## AgAsBa (P6$_3$/mmc, #194)
HSEsol results
calculated band gap: 0.52 eV

## Al$_2$CoPt (Fm-3m, #225)
r2SCAN meta-GGA results
calculated band gap: 0.00 eV

## Pt4Pd3NiSi8 (Pm), +3% biaxial strain in the (001) plane
TPSS results
calculated band gap: 0.00 eV

## CuAu-ordered Ga$_{0.5}$Al$_{0.5}$N, +1.5% biaxial strain in the (110) plane
HSE06 hybrid DFT results
calculated band gap: 3.98 eV

## cubic silicon nitride
PBE0@PBE results
calculated band gap: 5.43 eV
experiment: band gap = 4.8 eV (cubic spinel, powder, soft X-ray absorption and emission spectroscopy)

## GaInN$_4$Sc$_2$ (I-4m2, #119), +4.5% shear strain between [100] and [001]
DFT-LDA results
calculated band gap: 1.44 eV

## HfSnS4 (Imma)
HSE06 hybrid DFT results
calculated band gap: 1.21 eV

## alpha-NaFeO2-type HfN$_2$Sr
HSE06@PBE results
calculated band gap: 1.33 eV